First-principles data

Hf3Zn3N in #227, platinum substitutional on zinc (Pt_Zn) (6-fold site), 1 in every 12 substituted by DFT (r2SCAN) -> density of states within about 0.4 eV of the Fermi level 0.531 states/eV per atom
CsRb3Cu2P2 in #6, barium substitutional on cesium (Ba_Cs), 1 in every 4 substituted by DFT (LDA) (remark: doubtful: it includes the strain energy of another functional's geometry) -> substitution energy -0.11 eV
SrSb2O6 in #12 by vdW-DF2 -> volume 16.8 Å³ per atom [expt.: SrSb2O6 (P-31m): volume = 14.35 Å³/atom (294 K, diffraction)]
Na3MoO3F3 in #146, neutral fluorine vacancy defect (Vac_F), 30-atom supercell, referenced to the pure elements by DFT (r2SCAN) -> formation energy 5.49 eV
Au3Ag2In in #187, (11-20) slab, 7.4 Å thick film by DFT (r2SCAN) -> surface energy 0.77 J/m²
YTlGeBr6 in P312, neutral Br interstitial, 27-atom cell, from the pure elements by hybrid DFT (HSE06) -> formation energy 0.61 eV
Ta2Mo2Si2BC5 in Cm, close pair by rSCAN (remark: doubtful: it includes the strain energy of another functional's geometry) -> interaction energy of the pair (negative for attraction) -5.819 eV
Sr2CuO3 in #71, sodium substitutional on strontium (Na_Sr), 1 in every 10 substituted by DFT (r2SCAN) -> density of states within about 0.4 eV of the Fermi level 0.099 states/eV per atom